Computed values

BiAu₃Sr₄ (I4/mmm), neutral missing Sr atom (VSr), 32-site supercell by DFT (r2SCAN) -> maximum host-atom displacement 0.974 Å
Ni₂Ta₃ (I4/mmm), neutral missing Ta atom (VTa) (13-fold site), 25-site supercell by r2SCAN+SOC -> DOS within ~0.4 eV of EF 0.834 states/eV per atom
Mo₂TiSe₂Te₄ (P3m1), Bi on the Te site (BiTe) (site 2 of 4), substitution level 1/16 by DFT (r2SCAN) (remark: doubtful: the moment doesn't fit the electron count, so bands are partly filled on this k-mesh) -> total spin moment per cell 1.125 μ_B, maximum atom-resolved spin moment 0.173 μ_B
Be2ZnTe3 (Cc) by mBEEF (remark: doubtful: it includes the strain energy of another functional's geometry) -> E_f -0.49 eV atom⁻¹
Nb, (001) film, about 14 Å thick, with Mo for the outermost Nb by DFT (PBEsol) -> DOS within ~0.2 eV of EF 0.807 states/eV per atom
ReMoTaSe₆ (Cm), nanosheet, 1-layer-thick film by PET-OMAD-S+D3(BJ) (machine-learned potential) -> E_f -0.45 eV atom⁻¹
ThCr2Si2-type Fe₂TbGe₂ by DFT (PBEsol) -> E_f -0.53 eV atom⁻¹
Ba3RuCu2O9 (P-3m1), neutral Cu vacancy, 30-atom cell by DFT (r2SCAN) (remark: doubtful: the cells may be in different spin or electronic states, so their differences needn't come from the stated change) -> spin polarization near the Fermi level 60.57 %, total spin moment per cell 2.934 μ_B
Zn₅Pd (Amm2), (010) surface, t_film = 8.4 Å by DFT (r2SCAN) -> ⟨dNN⟩ 2.528 Å, height difference between the highest and lowest nuclei in the film 7.471 Å, shortest nearest-neighbor distance 2.402 Å
Zr₂FeAgF₁₁ (C2/m), Ta on the Zr site (TaZr), substitution level 1/4 by DFT (r2SCAN) -> total spin moment per cell 9 μ_B, maximum atom-resolved spin moment 3.561 μ_B
Ir₃La₈ (R3̄), (0001) surface, t_film = 8.1 Å by DFT (PBEsol) -> γ_surf 0.75 J/m2
PbAg₂Br₄ (C2/m) by DFT (PBEsol) (remark: without LO-TO splitting) -> ω_max(Γ) 163 cm⁻¹
InAl3P2Sb2 (P3m1), (11-20) surface, 8.3 Å film by DFT (PBEsol) -> γ_surf 0.55 J/m2
ordered SnSe₀.₂₅S₀.₇₅ (Cm) by rev-vdW-DF2 -> calculated VBM–CBM gap 0.36 eV [experiment: SnSe0.25S0.75 (alloy, orthorhombic, Pnma): smallest direct gap = 1.2 eV (film, UV-Vis transmission)]
TiW₂HfO₈ (Imm2) by DFT (r2SCAN) -> length of lattice vector a 6.759 Å, b 6.787 Å, c lattice constant 5.953 Å
Zn₂Cd₃MgO₆ (R3), neutral missing O atom (VO) (site 1 of 4), relative to the pure elements, supercell of 24 atoms by DFT (r2SCAN) -> energy of formation 2.50 eV